Calculated properties

Y2Zr2O7 [C2/m] by PBEsol -> atomic volume 16.1 Å³/atom
cesium potassium actinium chloride (Cs$_3$KAc$_4$Cl$_{16}$) [#166] by HSE06 -> atomic volume 34.1 Å³/atom
tungsten molybdenum chromium carbide (WMoCrC$_3$) [#156] by r2SCAN+rVV10 -> atomic volume 9.7 Å³/atom
Co$_2$Pt$_6$Cu$_5$Ni$_3$ intermetallic [#5] by MACE-MPA-0 (machine-learned potential) -> atomic volume 13.2 Å³/atom
cubic perovskite SrFeO$_3$ [#221] by PET-OMat-S (machine-learned potential) -> atomic volume 11.9 Å³/atom
iron nitride (FeN$_4$) [#2] by PBEsol -> atomic volume 7.2 Å³/atom
cesium ruthenium arsenide (CsRu$_2$As$_2$) [#139] by PBEsol -> atomic volume 23.3 Å³/atom
Hf$_2$Cu$_2$SnSiP$_2$ [#115] by r2SCAN -> atomic volume 16.0 Å³/atom
TaNbAu2 [Cmm2] by r2SCAN -> atomic volume 17.7 Å³/atom
ruthenium cobalt nickel silicide (Ru$_2$Co$_2$NiSi$_{10}$) [#12] by PET-OMat-S (machine-learned potential) -> atomic volume 13.7 Å³/atom
BeCuAgCl4 [I-4] by PBEsol -> atomic volume 22.0 Å³/atom
vanadium cobalt nickel silicide (V$_2$CoNi$_2$Si$_4$) [#156] by r2SCAN -> atomic volume 13.3 Å³/atom
palladium sulfide (Pd$_3$S) [#63] by PET-OMAD-S (machine-learned potential) -> atomic volume 15.1 Å³/atom
barium ruthenium oxide (BaRu$_2$O$_8$) [#12] by r2SCAN -> atomic volume 16.4 Å³/atom
CoAg3Ti2Al2 [C222] by r2SCAN -> atomic volume 15.5 Å³/atom
hawleyite (CdS) by Stillinger-Weber (force field) -> atomic volume 24.8 Å³/atom; vs measured: volume = 24.81 Å³/atom (diffraction)